First-principles data

formula  space group  system  functional  remark  result  measured
CdTe  -  uniaxial strain ∥ [111]: +1%  PBE  -  lowest optical phonon at the zone centre (negative if imaginary) 128.2 cm⁻¹  -
Bi2FeO6Sc  #146  -  PBEsol  -  lowest optical phonon at the zone centre (negative if imaginary) 85.97 cm⁻¹  -
CrO4W  #113  -  PET-OMat-S (machine-learned potential)  doubtful: it relaxed to a cell whose proportions differ from the given one's by over 8%  lowest optical phonon at the zone centre (negative if imaginary) 136.0 cm⁻¹  -
anatase-type O2Sn  -  -  MACE-MPA-0 (machine-learned potential)  -  lowest optical phonon at the zone centre (negative if imaginary) 124.6 cm⁻¹  -
perovskite F3KMg  #221  uniaxial strain ∥ [110]: +1.5%  PBEsol  -  lowest optical phonon at the zone centre (negative if imaginary) 136.8 cm⁻¹; mean electronic relative permittivity 2.094; long-wavelength refractive index (mean over directions) 1.447  unstrained F3KMg (Pm-3m): electronic permittivity 1.85 (single crystal, infrared reflectivity at room temperature), refractive index 1.392 (at 589 nm)
O8RuV3  #65  -  CHGNet 0.3.0 (machine-learned potential)  doubtful: it relaxed to a cell whose proportions differ from the given one's by over 8%  lowest optical phonon at the zone centre (negative if imaginary) 90.13 cm⁻¹  -
HfS2  -  two-dimensional (2D) nanosheet, +3% equibiaxial in-plane strain  PBEsol  -  lowest optical phonon at the zone centre (negative if imaginary) 141.6 cm⁻¹  -
Cs2I6Pd  #225  uniaxial strain ∥ [110]: +2%  PBE  -  lowest optical phonon at the zone centre (negative if imaginary) 15.56 cm⁻¹  -
BN  #42  (010)-plane biaxial strain: +1.5%  LDA  -  lowest optical phonon at the zone centre (negative if imaginary) 764.1 cm⁻¹  -
ordered Mg0.5Cd0.25Zn0.25Te  #8  -  MACE-MPA-0 (machine-learned potential)  -  lowest optical phonon at the zone centre (negative if imaginary) 31.67 cm⁻¹  -
ordered Hf0.5Zr0.5N  #123  -  PBEsol  -  lowest optical phonon at the zone centre (negative if imaginary) 176.4 cm⁻¹  -
Hf2ZrC2N  P3m1  -  PET-MAD-S 1.6 (machine-learned potential)  -  lowest optical phonon at the zone centre (negative if imaginary) 105.0 cm⁻¹  -
anatase O2Ti  -  -  PET-OMat-S (machine-learned potential)  -  lowest optical phonon at the zone centre (negative if imaginary) 100.0 cm⁻¹  -
ordered Zn0.5Hg0.5S  #115  uniaxial strain ∥ [100]: -0.75%  PBE  -  lowest optical phonon at the zone centre (negative if imaginary) 24.18 cm⁻¹  -
SSeTi  #156  lattice parameters set to HfSSe values  rVV10  -  lowest optical phonon at the zone centre (negative if imaginary) -31.97 cm⁻¹  -
stannite Cu2HgGeS4  I-42m  +1.5% biaxial strain in the (001) plane  r²SCAN  -  lowest optical phonon at the zone centre (negative if imaginary) 43.82 cm⁻¹  -